Computed values

When CsO3Cl (Pnma) (+3.6% biaxial strain in the (001) plane, other dimensions held) is calculated with r²SCAN, the nearest-neighbor distance averaged over all atoms is 1.828 Å, the shortest Cs–X distance (X in the first shell) is 3.180 Å and the longest Cs bond length in the first coordination shell is 3.445 Å.
When a two-dimensional structure of copper fluoride (CuF2) (same cell size and shape as AgF2) is calculated with LDA, the magnetic moment is 0.24 μB/atom.
When PbSb2O6-type SrSb2O6 (P-31m) is calculated with GGA-PBE (remark: without LO-TO splitting), the highest-frequency Γ mode without LO–TO splitting is 629 cm⁻¹.
When GeSiCSn (P3m1) is calculated with rev-vdW-DF2, the near-Fermi-level density of states (DOS, window half-width ≈ 0.4 eV) is 0.301 states/eV per atom.
When HfVW2Si4 (Pmm2) is calculated with r²SCAN, the ρ is 9.756 g/cm^3, the nearest-neighbor distance averaged over all atoms is 2.546 Å, the unit-cell edge length a is 3.028 Å, the cell parameter along the b axis is 7.709 Å, the lattice constant c is 5.174 Å and the ⟨dNN⟩ (V site, 12-fold coordination) is 2.801 Å.
When intermetallic WMoIrPt (Pmm2) (ε_[001] = +2%, uniaxial) is calculated with r²SCAN, the near-Fermi-level density of states (DOS, window half-width ≈ 0.2 eV) is 0.483 states/eV per atom, the mean magnitude of the group velocity on the Fermi surface is 5.659 10⁵ m/s and the stress along the uniaxial loading direction (positive for tension) is 8.966 GPa.
When intermetallic Sr2In2SnPb (P3m1) is calculated with GGA-PBE (remark: doubtful), the lattice constant c is 9.838 Å.
We ran LDA on Ba4GeBr4 (P-43m) and found that its average volume per atom is 43.7 Å³ per atom.
We ran vdW-DF2 on tantalum sulfide (TaS2) (R-3m) and found that its near-Fermi-level density of states (DOS, window half-width ≈ 0.2 eV) is 0.642 states/eV per atom and its mean magnitude of the group velocity on the Fermi surface is 4.310 10⁵ m/s.
We ran HSE06 on a two-dimensional structure of Ge2Bi2S5 and found that its electron affinity (EA) is 4.96 eV.
We ran GFN1-xTB (tight binding) on ordered Sn0.25Si0.25Ge0.5 (P3m1) ([11-20] axis strained by +2.4%, remaining dimensions unchanged) and found that its strain-induced change in total energy is 4.647 meV/atom and its stress along the uniaxial loading direction (positive for tension) is 2.337 GPa.
We ran rigid-ion Morse (force field) on ordered Ba0.5Sr0.5ZrO3 (Amm2) (biaxial ε∥ = -1.5%, (100) plane) (remark: doubtful) and found that its strain-induced change in total energy is 9.482 meV/atom and its mean in-plane normal stress in the tension-positive convention is -7.234 GPa.
We ran GGA-PBEsol on Cd2HgZn3Te6 (P3m1) (P3m1 order with 10% unlike pairs) and found that its average volume per atom is 31.1 Å³ per atom.
We ran GGA-PBEsol on C4Si (R-3m) and found that its elastic Debye temperature θD is 1500 K.
We ran WC on lithium calcium antimonide (LiCaSb) (P4/nmm) (remark: doubtful) and found that its effective mass of electrons is 0.18 m0.
When Pb2Si6CGe7 (P3m1) is calculated with PET-OMat-S (machine-learned potential), the minimum optical phonon frequency ω_min at the Γ point (imaginary modes negative) is 18.83 cm⁻¹.
When β-MoGe2 (I4/mmm) is calculated with GGA-PBE, the average volume per atom is 15.4 Å³ per atom. Experimentally, MoGe2 (Pnma) has a volume of 15.65 Å³/atom (diffraction).
When ordered W0.5Mo0.5N (Pmm2) ([100] axis strained by +2%, remaining dimensions unchanged) is calculated with GGA-PBEsol, the mean magnitude of the group velocity on the Fermi surface is 5.275 10⁵ m/s.
We ran HSE06 on antifluorite Rb2S and found that its theoretical smallest direct gap is 3.160 eV.
We ran GFN1-xTB (tight binding) on ordered W0.75Mo0.25Se2 (Pmm2) (biaxial ε∥ = -2%, (010) plane) and found that its strain-induced change in total energy is 9.178 meV/atom and its mean in-plane normal stress in the tension-positive convention is -4.016 GPa.
When ordered Hf0.25Ti0.75 (P4/mmm) is calculated with GGA-PBE, the theoretical band-gap energy is 0.00 eV.
We ran GGA-PBEsol on ordered Ge0.2Si0.8 (R3m) and found that its average volume per atom is 20.5 Å³ per atom.
We ran GGA-PBE on Ag2FCl (P4/mmm) (on the lattice of Na2FCl) (remark: doubtful: so small a gap may close between the k-points) and found that its theoretical band-gap energy is 0.06 eV.
We ran r2SCAN+rVV10 on intermetallic CuPdNiSn (F-43m) (same cell size and shape as CuPdNiGa) and found that its near-Fermi-level density of states (DOS, window half-width ≈ 0.2 eV) is 0.410 states/eV per atom, its mean magnitude of the group velocity on the Fermi surface is 8.258 10⁵ m/s and its highest spin moment of any atom is 0.000 Bohr magnetons.